First-principles data

## Li2ZnSiS4 (Pc), no spin
r2SCAN+rVV10 results
cell volume per atom: 19.2 Å³/atom

## cubic PdSi64 (P-43m, No. 215)
an optimally tuned hybrid (PBE-based) results
optimally tuned α_SR: 21.8 %
quadratic spread of the Wannier function used to tune the functional: 1.84 Å²

## monoclinic Rb2HgZn2GeTe6 (C2/c, No. 15)
HSE06 hybrid DFT results
calculated band-gap energy: 0.77 eV

## monoclinic NbO2 (P21/c, No. 14)
r2SCAN+rVV10 results
net transport spin polarization along the majority-spin direction: 0.00 %
v_F (rms): 2.72 10⁵ m/s
lowest Drude plasma frequency in any crystal direction: 2.08 eV
electron mean free path–resistivity product λρ_0: 22.5 10⁻¹⁶ Ω m²
best-axis ρλ product: 19.4 10⁻¹⁶ Ω m²
ρλ along the worst axis: 28.1 10⁻¹⁶ Ω m²

## orthorhombic V3SiB4 (Pmmm, No. 47)
DFT (PBEsol) results
calculated band-gap energy: 0.00 eV

## rhombohedral AuGaO2 (R-3m, No. 166), temperature: 300
Boltzmann equation in r2SCAN results
orientationally averaged κ_lat at 300 K from r2SCAN: 22.6 W/mK
minimum over directions of the lattice thermal conductivity κ_l at 300 K from r2SCAN Boltzmann transport: 20.07 W/mK
ratio of maximum to minimum directional lattice thermal conductivity at 300 K from the Boltzmann transport equation with the r2SCAN functional: 1.38
average frequency-normalised phonon linewidth at 300 K (Boltzmann transport, r2SCAN): 1.40 %
off-diagonal share of the lattice thermal conductivity at 300 K from r2SCAN Boltzmann transport: 1.00 %

## hexagonal Cu3As (P63/mmc, No. 194)
r2SCAN meta-GGA results
cell volume per atom: 12.8 Å³/atom
experiment: Cu3As (P-3c1): volume = 13.48 Å³/atom (diffraction)

## CuBeSe2 (P-4m2)
r2SCAN meta-GGA results
ΔE_f: -0.52 eV per atom

## tetragonal ordered Mg0.5Cd0.5S (I-42d, No. 122), bands: hse06, direction: fastest, kelvin: 300, field: 100, length: 50, alpha: 0.28
ensemble Monte Carlo (on r2SCAN's valleys corrected by HSE06, with an input set by hand) results
remark: with an input chosen by hand
average electron transit velocity for the first 50 nm traveled in a 100 kV/cm field: 1.63 10⁷ cm/s
Monte Carlo electron mobility along the field: 290 cm²/Vs

## cubic BaRuO3
phonons alone in PBEsol, with the spins held in order, at 300 K results
intrinsic (phonon-limited) resistivity ρ at 300 K: 28.73 uOhm cm
electron mean free path due to electron-phonon scattering at 300 K: 4.6 nm
experiment: BaRuO3 (perovskite): resistivity = 1800 μΩ cm (300 K)

## NaSc2O3 (P-3m1), spin-orbit: if heavy
r2SCAN with the coupling to phonons results
Sommerfeld coefficient γ (r2SCAN, SOC-corrected where applicable): 6.38 mJ/(mol K²)

## tetragonal MgHg2CdTe4 (I-42m, No. 121)
r2SCAN+rVV10 results
κ_L along the highest-κ direction at 300 K (r2SCAN, BTE): 0.74 W/mK

## hexagonal Ti3N2Se (P-6m2, No. 187)
r2SCAN meta-GGA results
cell volume per atom: 11.8 Å³/atom

## TaAs (P-6m2), (20-21) surface
r2SCAN meta-GGA results
γ_surf: 2.13 J m⁻²

## cubic LuSc3O6 (Ia-3, No. 206)
PBE0 results
magnetization M: 0.00 Bohr magnetons per atom

## TiTc2Te (Fm-3m)
r2SCAN meta-GGA results
ΔE_f: -0.26 eV per atom

## cubic Li2PdSn (F-43m, No. 216)
r2SCAN+rVV10 results
density: 6.32 g/cm3
energy relative to the most stable decomposition products: -25 meV per atom
E_coh per atom: 3.37 eV per atom
total DOS at the Fermi energy: 0.33 per eV per atom

## monoclinic NaN5 (C2/c, No. 15), gap: HSE06, wavelength: 589, thickness: 500
an independent-particle absorption spectrum (r2SCAN+rVV10, shifted to HSE06's gap) results
calculated absorption onset relative to the band gap: 0.13 eV
n at 589 nm: 1.57
refractive-index anisotropy at 589 nm: 0.285

## monoclinic Cu4AlSi (P21/m, No. 11)
r2SCAN meta-GGA results
density: 7.12 g/cm3
energy relative to the most stable decomposition products: 36 meV per atom
E_coh per atom: 4.09 eV per atom
total DOS at the Fermi energy: 0.17 per eV per atom

## orthorhombic CdIn3AsSe4 (C2221, No. 20)
HSE06 hybrid DFT results
electron complexity factor (HSE06): 0.9
effective mass m* of electrons along the axis of smallest mass from the HSE06 hybrid functional: 0.12 m₀
largest principal electron effective mass (HSE06): 0.13 m₀
HSE06 minimum direct CB1–CB2 splitting near the CBM: 1.55 eV
assured N_v*K* for electrons (HSE06): 0.9
assured HSE06 electron DOS effective mass: 0.12 m₀

## La6Al14Sn18Ge2Sb19 (P-3m1)
r2SCAN meta-GGA results
density: 5.12 g/cm3
energy relative to the most stable decomposition products: 38 meV per atom
E_coh per atom: 3.59 eV per atom
total DOS at the Fermi energy: 0.10 per eV per atom

## monoclinic ZnSb2 (P21/c, No. 14), temperature: 600, bands: hse06, carriers: holes, doping: 19
phonons at Γ and the response to a field (r2SCAN) results
total (electronic + ionic) dielectric constant passed to AMSET: 15.0
effective polar-mode energy E_po: 17 meV

## monoclinic Zr3V5Si (C2/m, No. 12)
r2SCAN meta-GGA results
cell volume per atom: 16.8 Å³/atom

## tetragonal MgBe4Se5 (I-4, No. 82)
HSE06 hybrid DFT results
calculated band-gap energy: 3.63 eV